First-principles data

We ran PBE on rutile hafnia and found that its energy of formation is -3.5 eV/atom. Experimentally, HfO2 (phase not stated) has a formation enthalpy of -1140 kJ/mol (298 K). We ran PBE+D3(BJ) on AlIn3N4 (Pmm2) and found that its density is 5.831 g/cm³, its mean distance to the nearest neighbour is 1.983 Å, its lattice constant a is 3.459 Å, its lattice constant b is 5.709 Å, its lattice constant c is 6.165 Å and its mean distance from the In site to its 3 nearest neighbours is 2.066 Å. We ran PBE on Fe4Pt3Pd (Cmmm) (biaxially strained by +1% in the (010) plane, cell otherwise fixed) and found that its mean distance to the nearest neighbour is 2.709 Å, its shortest distance from Pd to its first shell of neighbours is 2.716 Å and its longest distance from Pd to its first shell of neighbours is 2.750 Å. We ran optB86b-vdW on Ti3TaCo12 (R-3m) (biaxially strained by +2.4% in the (0001) plane, cell otherwise fixed) and found that its density of states within about 0.4 eV of the Fermi level is 1.280 states/eV per atom. When HfVO4 (P-4m2) is calculated with PBEsol, the largest spin moment on one atom is 1.039 μB. When Na2AgBi3S6 (C2/m) ((001) biaxial strain, ε = -0.5%) is calculated with PBE, the volume is 24 Å³/atom. When Sn4SSeTe2 (P2/m) is calculated with optB88-vdW, the volume is 31 Å³/atom. We ran TPSS on NaCuO2 (sodium cuprate(III)) (P4/mmm) and found that its theoretical band gap is 0.0 eV. We ran PW91 on Pb2SnTiO6 (Amm2) and found that its energy of formation is -2.0 eV/atom. We ran PBE on PdCuNiSn (Pmn21) and found that its density of states within about 0.2 eV of the Fermi level is 0.514 states/eV per atom. When AlNbO4 (aluminum niobate) (I-4m2) is calculated with PBEsol, the hole mass (harmonic mean over directions) is 2.551 m_e, the shear modulus (Hill average) is 66.59 GPa, the Young's modulus (Hill average) is 178.4 GPa, the elastic constant C11 is 363.9 GPa and the elastic constant C12 is 119.9 GPa. When rock-salt TiC (Fm-3m) (at 7.5 GPa) is calculated with SCAN, the volume is 10 Å³/atom. As measured, TiC (Fm-3m) at ambient pressure has a volume of 10.13 Å³/atom (diffraction).